According to RPA@PBEsol, NiCoGe (I4mm) (remark: doubtful: it includes the strain energy of another functional's geometry) has a formation energy from the elements of 0.02 eV/atom.

According to BEEF-vdW, Y2Hf3N4 (P-3m1) (remark: doubtful: it includes the strain energy of another functional's geometry) has a formation energy from the elements of -1.56 eV/atom.

According to PET-MAD-S 1.6 (machine-learned potential), Li7Cu (Cmmm) has a formation energy from the elements of 0.03 eV/atom.

At the MS1 level, Sn7Pb7Si2 (P3m1) (remark: doubtful: it includes the strain energy of another functional's geometry) shows a formation energy from the elements of 0.22 eV/atom.

At the r2SCAN meta-GGA level, ordered Ga0.4Al0.6P (R3m) shows a formation energy from the elements of -0.66 eV/atom.

At the PET-OMat-S+D3(BJ) (machine-learned potential) level, LaCdGeI (R-3m) shows a formation energy from the elements of -0.97 eV/atom.

At the HSE06+D3(BJ) level, ordered HfS1.5Te0.5 (P3m1) shows a formation energy from the elements of -1.64 eV/atom.

At the HSE06 hybrid DFT level, La4AgS7 (C2/m) (remark: doubtful: it includes the strain energy of another functional's geometry) shows a formation energy from the elements of -1.95 eV/atom.

According to r2SCAN meta-GGA, Ti4AlN4 (I4/m) has a formation energy from the elements of -1.57 eV/atom.

At the HSE06 hybrid DFT level, Fe6TlGe (P4/mmm) (remark: doubtful: it relaxed to a cell whose proportions differ from the given one's by over 8%) shows a formation energy from the elements of 0.09 eV/atom.

According to vdW-DF2, ordered In0.375Ga0.625Sb0.625As0.375 (Pmm2) has a formation energy from the elements of -0.18 eV/atom.

According to DFT-LDA, Sc2Co2Zn (Immm) (remark: doubtful: it includes the strain energy of another functional's geometry) has a formation energy from the elements of -0.40 eV/atom.

According to HSE06 hybrid DFT, Ni2In-type CaH2 (initial structure: P63/mmc) has a formation energy from the elements of -0.55 eV/atom. Measurements on CaH2 (orthorhombic, Pnma) find a formation enthalpy of -186 kJ/mol.

At the r2SCAN meta-GGA level, MnTiCl6 (R-3) shows a formation energy from the elements of -1.69 eV/atom.

At the r2SCAN meta-GGA level, TaNbO5 (Pmc2_1) shows a formation energy from the elements of -2.93 eV/atom.

At the PBEsol+D3(BJ) level, Mg2CdBr6 (C2/m) (remark: doubtful: it includes the strain energy of another functional's geometry) shows a formation energy from the elements of -1.55 eV/atom.

At the GGA-PBEsol level, ordered Sn0.4Ge0.6S0.4Se0.6 (R3m) (remark: doubtful: it relaxed to a cell whose proportions differ from the given one's by over 8%) shows a formation energy from the elements of -0.32 eV/atom.

At the MS-B86bl level, MgZrPdIn (F-43m) shows a formation energy from the elements of -0.48 eV/atom.

According to DFT-LDA, Ti2Rh4Ni2B (I4/mmm) (remark: doubtful: it includes the strain energy of another functional's geometry) has a formation energy from the elements of -0.64 eV/atom.

According to PET-OMat-S (machine-learned potential), WRu8 (I4/mmm) has a formation energy from the elements of 0.09 eV/atom.

At the r2SCAN meta-GGA level, CuAlGaTe4 (P222) shows a formation energy from the elements of -0.35 eV/atom.

According to r2SCAN meta-GGA, CoIr2Ni3Si6 (P4mm) has a formation energy from the elements of -0.42 eV/atom.

According to BEEF-vdW, Sc2GeTe (P3m1) (ordered P3m1 structure with 38% unlike-atom pairs) (remark: doubtful: it includes the strain energy of another functional's geometry) has a formation energy from the elements of -0.89 eV/atom.

At the SevenNet-l3i5 (machine-learned potential) level, Y2NiGe6 (Amm2) shows a formation energy from the elements of -0.53 eV/atom.

At the GGA-PBEsol level, CuTlSeS (P-4) shows a formation energy from the elements of -0.23 eV/atom.

According to r2SCAN+SOC, Ti3Al (Pm-3n) has a formation energy from the elements of -0.23 eV/atom. When Ti3Al (P63/mmc) is measured, the formation enthalpy is -100 kJ/mol.

At the r2SCAN meta-GGA level, Ba2Pb2As2O (I4/mmm) shows a formation energy from the elements of -1.10 eV/atom.

According to GGA-PBEsol, MgAlInS2Te2 (C2) has a formation energy from the elements of -0.72 eV/atom.

According to PET-OMAD-S (machine-learned potential), Ge2CdBi2 (I4/mmm) has a formation energy from the elements of 0.17 eV/atom.

According to r2SCAN meta-GGA, Cd3PbTe4 (Pm-3m) has a formation energy from the elements of -0.39 eV/atom.

At the RPA@r2SCAN level, ZrTaGa4 (P6/mmm) shows a formation energy from the elements of -0.23 eV/atom.

According to GGA-PBEsol, MnSO4 (C2/c) (remark: not the ground state) has a formation energy from the elements of -1.43 eV/atom. Experimentally, MnSO4 (Cmcm) has a formation enthalpy of -1065.3 kJ/mol, or -1.8402 eV/atom (298 K).